DFT results

Task: estimate the an estimate of Ce³⁺'s light (r²SCAN+U ΔSCF and a learned potential's force constants) result for LaAlBr6 (space group Pnna).
Answer: estimated Stokes shift of Ce³⁺ 0.11 eV and estimated width of each of Ce³⁺'s two emission bands at 300 K 127 meV